First-principles data

A neutral Se vacancy (site 5 of 7) in Mo4Se7Te (space group P3m1) (36-atom cell) was studied in LDA, where its computed gap between filled and empty levels equals 0.000 eV.

Within revTPSS, a neutral Y vacancy (V_Y) in rhombohedral LuO3Y (space group R32) (30-atom cell, μ_i = μ_i(pure element)) (remark: doubtful: it includes the strain energy of another functional's geometry) is found to have a formation energy of 12.93 eV.

In on the Ga site (In_Ga) in cubic ordered Al0.75Ga0.25As (space group P-43m) (1 out of 4) was studied in PBEsol, where its substitution energy equals 0.27 eV.

A (100) slab of D022 Ni3V (film 5.2 angstroms in thickness) was studied in PBEsol, where its surface energy equals 3.06 J/m2.

Within LDA, neutral Ta on the Nb site (Ta_Nb) in tetragonal C3NbTaW (space group I4mm) (30 atoms/cell) is found to have a mean outward shift of the defect site's first shell of neighbours of -0.014 Å and a largest shift of a host atom of 0.107 Å.

Within PBEsol, In2Ga2NAs3 (space group Pm) is found to have a computed gap between filled and empty levels of 0.000 eV.

2H-MoTe2 (space group P63/mmc) was studied in r2SCAN, where its computed band gap equals 0.82 eV. Experiment gives MoTe2 (P63/mmc) a band gap of 1.0 eV (2H).

A (100) slab of orthorhombic GeNi (space group Pnma) (film 10.8 angstroms in thickness) was studied in PBE, where its density of states within about 0.2 eV of the Fermi level equals 0.464 states/eV per atom.

Neutral Ir on the Pa site (Ir_Pa) in tetragonal Ir3Pa (space group P4/mmm) ((001) biaxial strain ε = +2.4%, 32-atom cell, Ir-rich limit) was studied in MACE-MPA-0 (machine-learned potential), where its formation energy equals 2.21 eV.

A (001) slab of orthorhombic Mo2W (space group Fmmm) (film 20.0 angstroms in thickness) was studied in PBEsol, where its density of states within about 0.2 eV of the Fermi level equals 0.692 states/eV per atom.

A neutral interstitial B atom (B_i) in trigonal CN2Ti3 (space group P-3m1) (24 atoms/cell) was studied in r2SCAN, where its density of states within about 0.4 eV of the Fermi level equals 0.322 states/eV per atom.

Within PBEsol, a (11-20) slab of trigonal ordered Si0.25Ge0.75 (space group P3m1) (H-terminated 6.0 Å slab) is found to have an electron affinity of 2.93 eV.

monoclinic Ge3NiPt3Si (space group Pm) was studied in PBEsol, where its density of states within about 0.4 eV of the Fermi level equals 0.296 states/eV per atom, its shear modulus (Hill average) equals 65.49 GPa and its Young's modulus (Hill average) equals 173.9 GPa.

A neutral N vacancy (site 1 of 2) in Hf4CN2 (space group I-4m2) (35-atom cell) was studied in r²SCAN+rVV10, where its density of states within about 0.4 eV of the Fermi level equals 0.456 states/eV per atom.

trigonal CNNbV (space group P3m1) (biaxially strained by -1.5% in the (0001) plane) was studied in WC, where its density of states within about 0.4 eV of the Fermi level equals 0.466 states/eV per atom.

O on the N site (O_N) (site 2 of 2) in orthorhombic CN3Ti8 (space group Cmmm) (1 out of 6) was studied in PBEsol, where its lattice constant a equals 6.957 Å, its lattice constant b equals 6.964 Å, its lattice constant c equals 6.051 Å, its mean distance from the doped site to its 6 nearest neighbours equals 2.071 Å and its change in volume per atom equals -0.137 %.

hexagonal CSTl2V (space group P-6m2) was studied in MS2, where its density of states within about 0.4 eV of the Fermi level equals 0.182 states/eV per atom, its spin polarisation near the Fermi level equals 19.13 % and its largest spin moment on one atom equals 1.333 μB.

Within MACE-MPA-0 (machine-learned potential), a (11-20) slab of hexagonal N2NbTi (space group P-6m2) (film 8.8 angstroms in thickness) is found to have a surface energy of 2.35 J/m2.

monoclinic Ge2O7Y2 (space group C2/m) was studied in PBEsol, where its formation energy equals -2.69 eV/atom.

Within LDA, Sb on the In site (Sb_In) (site 2 of 2) in trigonal Ga2InN3 (space group P3m1) (1 out of 6) (remark: doubtful: it includes the strain energy of another functional's geometry) is found to have a substitution energy of 1.82 eV.

The (001) surface of Au2AgSn (space group Cmcm) (9.9 Å film) was studied in r²SCAN+D3(BJ), where its work function equals 4.56 eV.

cubic NbW3 (space group Fm-3m) was studied in r2SCAN, where its volume equals 16.2 Å³/atom.

A (10-10) slab of trigonal CoNi2Si6 (space group P-3m1) (film 6.6 angstroms in thickness) was studied in PBEsol, where its surface energy equals 1.88 J/m2.

Within r²SCAN+D3(BJ), a two-dimensional crystal of 1T-SSeSn (thickness 1 layer) (remark: doubtful) is found to have an ionization potential of 6.58 eV.